GFN1-xTB (tight binding) run on GeC7 in P-43m, -1% (001) biaxial strain finished: effective mass of electrons = 0.57 m_0
GGA-PBE run on SnTiO2S in P4/mmm finished: V/N = 15 A^3/atom
GGA-PBEsol run on TiZrBi2Br2, two-dimensional structure finished: calculated band gap = 0.0 eV
GGA-PBE run on InGaAlP3 in Imm2, -2% (001) biaxial strain finished: calculated band gap = 1.4 eV
MACE-MPA-0 (machine-learned potential) run on BiIn3O6 in R3, -1% (11-20) biaxial strain finished: E_strain = 1.606 meV per atom, direction-averaged in-plane stress σip (positive for tension) = -1.845 GPa
GGA-PBEsol run on ThCr2Si2 in I4/mmm, +1% (001) biaxial strain finished: D(E) averaged from about 0.2 eV below to about 0.2 eV above EF = 0.791 states/eV per atom, max. atomic spin moment ms = 2.087 μ_B, E_strain = 1.178 meV per atom, direction-averaged in-plane stress σip (positive for tension) = 1.628 GPa [observed: ThCr2Si2 (I4/mmm): ordered moment = 1.2 μB (for Cr, give or take 0.15, at 1.5 K, by neutron diffraction, on a powder)]
GGA-PBEsol run on iron arsenide sulfide in P21/c, +2% biaxial (100) strain at constant perpendicular cell length finished: average nearest-neighbor distance ⟨dNN⟩ = 2.253 Å, minimum distance from As to its nearest neighbors = 2.394 Å, d_max from As to its first coordination shell = 2.429 Å
GGA-PBE run on Ni6MnO8 in R-3m, -0.5% (0001) biaxial strain finished: lattice strain Δd/d0 of the (0001) planes = 0.527 %